Calculated properties

At the DFT-LDA level, Mg3Bi2 in P-3m1 (on the lattice of Mg3Sb2) shows a stiffness matrix element C44 of 23.40 GPa, a ν (Hill average) of 0.347, a polycrystalline longitudinal elastic wave velocity v_l of 3.614 km/s, a transverse acoustic velocity v_T in polycrystalline form of 1.749 km/s and a θ_D^el of 199.3 K. In experiments on unstrained Mg3Bi2 (P-3m1), the longitudinal speed of sound is 3.12 km/s (polycrystal, resonant ultrasound spectroscopy), the transverse speed of sound is 1.52 km/s and the Debye temperature is 175 K (single crystal, calorimetric, T^3 term of low-temperature heat capacity).

According to PET-OMAD-S (machine-learned potential), Mo2RuCu intermetallic in P4mm has a wavenumber of the lowest-lying optical phonon at the Brillouin zone centre (negative if imaginary) of 106.0 cm^-1.

At the GFN1-xTB (tight binding) level, diamond cubic elemental tin ((001) biaxial strain, ε = +1%) shows an elastic strain energy of 1.268 meV atom⁻¹ and an avg. in-plane stress (+ = tension) of 0.572 GPa.

At the r²SCAN level, TaV intermetallic in Pm-3m shows a DOS within ~0.4 eV of E_F of 1.515 states/eV per atom and a mixing energy relative to V and Ta in the Im-3m structure of 22.45 meV atom⁻¹.

According to PET-OMAD-S (machine-learned potential), Heusler ScPd2Al in Fm-3m has a polycrystalline shear modulus in the Voigt-Reuss-Hill approximation of 34.76 GPa, a Young's modulus E in the Hill approximation of 95.92 GPa, a stiffness matrix element C11 of 162.4 GPa, a stiffness matrix element C12 of 118.2 GPa, a stiffness matrix element C44 of 47.09 GPa and a ν (Hill average) of 0.380.

According to EDIP (force field), wurtzite carborundum has a cell volume per atom of 10.4 Å³ per atom. Experiment gives it a volume of 10.34 Å³/atom (diffraction).

According to GGA-PBEsol, L12 Pt3Sn has a lattice constant a of 4.006 Å, a crystal density of 18.18 g/cm^3 and a mean distance to the closest neighbouring atom of 2.833 Å. When Pt3Sn (Pm-3m) is measured, a = 4.01 Å (L1_2, 298 K).

According to r²SCAN, magnesium zinc oxide (MgZnO2) in P4/mmm ((110) biaxial strain, ε = +1.6%) has a calculated E_g^dir of 3.477 eV. When MgZnO2 (alloy, P63mc) is measured, the band gap is 4.5 eV (film).

According to MS2, rubidium platinum silicide (Rb2PtSi2) in P-3m1 (remark: doubtful: it includes the strain energy of another functional's geometry) has an E_form of 0.16 eV per atom.

At the PET-OMAD-S (machine-learned potential) level, wurtzite indium(III) antimonide (remark: without LO-TO splitting) shows a highest optical phonon frequency at Γ of 174 cm^-1. In the lab, InSb (zincblende, F-43m) shows a highest zone-centre phonon of 179.6 cm⁻¹ (300 K, polarized micro-Raman).

According to GGA-PBE, metallic lead in Fm-3m (external pressure of 4 GPa) has a cell volume per atom of 29.3 Å³ per atom. Experimentally, Pb (Fm-3m) at ambient pressure has a volume of 30.33 Å³/atom (diffraction).

At the GGA-PBEsol level, B20 CoSi in P213 (at 1.5 GPa) shows a B_0 of 249 GPa. When CoSi (P213) at ambient pressure is measured, the bulk modulus is 207 GPa.

At the TPSS level, B1 Ga1 N1 P1 in P3m1 ((0001) biaxial strain, ε = +1.2%) shows a hole conductivity effective mass (directional harmonic mean) of 0.384 mₑ, an elastic strain energy of 3.899 meV atom⁻¹ and an avg. in-plane stress (+ = tension) of 4.667 GPa.

According to GGA-PBEsol, gold indium antimonide (AuInSb) in P4/nmm has a stiffness matrix element C44 of 9.21 GPa, a ν (Hill average) of 0.430, a polycrystalline longitudinal elastic wave velocity v_l of 3.110 km/s, a transverse acoustic velocity v_T in polycrystalline form of 1.092 km/s and a θ_D^el of 127.2 K.

At the DFT-LDA level, AlB2-type yttrium diboride (under uniaxial strain of +2% in the [11-20] direction) shows a wavenumber of the lowest-lying optical phonon at the Brillouin zone centre (negative if imaginary) of 358.6 cm^-1.

According to GGA-PBEsol, NiRu2Al intermetallic in F-43m has an E_form of -0.08 eV per atom.

At the HSEsol level, orthorhombic silicon(IV) sulfide (under uniaxial strain of +2.4% in the [100] direction) shows a calculated band gap of 3.72 eV.

According to GGA-PBEsol, indium aluminum nitride (InAl2N3) in P3m1 (remark: without LO-TO splitting) has a highest optical phonon frequency at Γ of 779 cm^-1.

At the GGA-PBEsol level, cadmium(II) telluride shows an electron effective mass of 0.05 mₑ. In experiments on it, the electron mass is 0.11 m_e (298 K).

At the GW (G₀W₀@LDA) level, rock-salt potassium bromide shows a calculated band gap of 7.03 eV. When KBr (Fm-3m) is measured, the band gap is 7.4 eV (rock salt, mostly low-temperature values).

According to GGA-PBEsol, hafnium nickel germanide (HfNiGe) in F-43m ((001) biaxial strain, ε = -2.4%) has a cell volume per atom of 15.7 Å³ per atom.

At the r²SCAN level, PtIn2 in Fm-3m shows an intrinsic resistivity at 300 K of 5.7 μΩ·cm.

According to PBE0, Sc2AlN3 in P-3m1 (+3% biaxial strain in the (10-10) plane) has a calculated band gap of 2.19 eV.

At the GGA-PBEsol level, Mg4SnGe in P4/mmm shows a cell volume per atom of 23.4 Å³ per atom.